DFT results

compound & space group & case & functional & volume [Å³/atom] & measured \\
\hline
Sr$_{2}$HfZrO$_{6}$ & Amm2 & at 8 GPa & PET-OMat-S (machine-learned potential) & 13.7 & - \\
ScTaCl$_{8}$ & P2 & - & SevenNet-l3i5+D3(BJ) (machine-learned potential) & 26.6 & - \\
L11 NiCu & R-3m & - & DFT-PBEsol & 10.8 & - \\
IrPt$_{3}$Si$_{4}$ & Pm & - & optB86b-vdW & 15.0 & - \\
CoTi$_{2}$O$_{4}$ & Fd$\bar{3}$m & - & MACE-MPA-0 (machine-learned potential) & 11.1 & - \\
BaSnO$_{2}$S & P4/mmm & at 8 GPa & PBE+D3 & 17.2 & - \\
CsRbCl2 & P-3m1 & +1% biaxial strain in the (0001) plane & MACE-MPA-0 (machine-learned potential) & 40.6 & - \\
paraelectric LiNbO3 & R-3c & at 12 GPa & DFT-PBEsol & 9.9 & LiNbO3 (R-3c) at ambient pressure: volume 10.29 Å³/atom (diffraction) \\